Simulation summary

formula & symmetry & case & functional & remark & result \\
\hline
MgO2Sr & Pnma, orthorhombic & - & HSE & - & calculated lowest direct bandgap 4.69 eV \\
B3GePt8 & P-3m1, trigonal & - & r²SCAN & - & net spin moment 0.00 μB/atom \\
Ag12Ba2Mg2Pd3(01-12) surface & R-3m, rhombohedral & - & r²SCAN & - & surface formation energy 0.88 J m-2 \\
Zr36Ni11SnN12 & Pmm2 & - & r²SCAN & - & B0 162 GPa \\
TaNb3N4 & P-6 & - & r²SCAN & - & rigidity modulus 183 GPa; E 459 GPa \\
K4Se6Zr3 & R-3m, rhombohedral & compare: mixture & PBEsol against the same mixture relaxed again & - & PBEsol energy relative to the mixture of competing phases 83 meV atom⁻¹ \\
MgCd2Te3 & Cmc21 & - & r2SCAN+rVV10 & - & rigidity modulus 13 GPa; E 35 GPa \\
SnNb7V7SiO32 & P1 & - & r2SCAN+U & - & ΔHf -2.72 eV/atom \\
MnSi2 (manganese disilicide) & Fddd, orthorhombic & - & r²SCAN & - & largest local moment 1.55 Bohr magnetons; μ_0M_s 0.00 T; absolute spin polarisation at the Fermi level 0.00 %; energy by which FM order is favored over the best competing order -12.3 meV per magnetic atom \\
CaMgSeTe & P2_1/m, monoclinic & - & an optimally tuned hybrid (PBE-based, with a spin-orbit correction) & - & min. direct gap minus Eg (optimally tuned hybrid DFT) 0.03 eV \\
Cs8I6Pd(102) surface & P4/mmm, tetragonal & - & r2SCAN+rVV10 & - & surface formation energy 0.22 J m-2 \\
O4Si3 & C2, monoclinic & neutral silicon vacancy defect, Si-rich chemical potentials & r²SCAN & - & defect formation energy 3.49 eV \\
Hf9O21TaTl & P-1, triclinic & - & r²SCAN & - & density 9.90 g/cc; formation energy ΔEcp relative to the most competing phases 44 meV atom⁻¹; atomization energy per atom 7.52 eV/atom \\
Bi3Lu5S12(20-1) surface & Pm, monoclinic & - & r2SCAN+rVV10 & - & χ (semilocal DFT) 3.72 eV; ionization potential (semilocal DFT) 5.92 eV \\
CaN3Th2 & P-3m1, trigonal & - & r2SCAN+rVV10 & - & density 8.98 g/cc; formation energy ΔEcp relative to the most competing phases 29 meV atom⁻¹; atomization energy per atom 6.56 eV/atom; total DOS at the Fermi energy 0.26 per eV per atom \\
C4Pb3Zr6(0001) surface & P-6m2, hexagonal & - & GGA-PBEsol & - & WF 4.75 eV \\
As4Ba4Sr & Cmce, orthorhombic & - & r²SCAN & - & volume 34.1 Å^3/atom \\
B16ReZr7 & P6/mmm, hexagonal & - & r²SCAN & - & volume 10.0 Å^3/atom \\
Al4F15Pd & C2, monoclinic & - & r²SCAN & the magnetic order is undecided & largest local moment 0.64 Bohr magnetons; μ_0M_s 0.05 T; energy by which FM order is favored over the best competing order 0.0 meV per magnetic atom \\
AgMo2O7 & P2_1, monoclinic & - & r2SCAN+U & - & volume 16.1 Å^3/atom \\
GaNTa3(130) surface & Cmcm, orthorhombic & - & r²SCAN & on (130), with the saddle 0.31 eV below the gas & Ea(H2O(g) dissociative adsorption, r2SCAN) 0.00 eV \\
AgPt3Sn4(100) surface & Cmce, orthorhombic & - & r²SCAN & - & surface formation energy 0.95 J m-2 \\
BaMn6Fe2Ga2As2 & I4/mmm & - & r²SCAN & - & rigidity modulus 37 GPa; E 95 GPa \\
Nb5S4 & I4/m, tetragonal & - & r²SCAN & - & rigidity modulus 66 GPa; E 171 GPa \\
H4N2Sr3 & C2/m, monoclinic & - & r²SCAN & - & formation energy ΔEcp relative to the most competing phases 41 meV atom⁻¹ \\
LiTiZn2 & Fm-3m, cubic & - & r²SCAN & - & rigidity modulus 43 GPa; E 109 GPa \\
GaTe4Tl3 & I-42m, tetragonal & - & HSE & - & calculated Eg 0.34 eV \\
O5TiTl2 & C2/m, monoclinic & - & r²SCAN & no self-trapped carrier was found & self-trapping energy EST for electrons 0.00 eV \\
Al3La3O12Sc2 & Ia-3d, cubic & - & r2SCAN+U, at the ground state's structure & - & Ce(III) 5d level depth below EC (est.) 0.24 eV \\
C4Ti3W & P6_3/mmc, hexagonal & pH: 1 & a Pourbaix diagram (r2SCAN, with tabulated energies of ions and oxides) & - & aqueous decomposition free energy ΔG_pbx at 0.3 V and pH 1 1.88 eV/atom; mole fraction of constituent elements other than O and H leached or evolved as gas at 0.3 V, pH 1 88 %; volume of oxygen-bearing solid decomposition products relative to the original volume at 0.3 V and pH 1 0.7 \\
BiS2SeTa & Pma2, orthorhombic & - & r2SCAN+D4 & - & ΔHf -0.86 eV/atom \\
ordered Nb2Se0.5S0.5 & P4mm, tetragonal & - & r2SCAN+rVV10 & - & net spin moment 0.00 μB/atom \\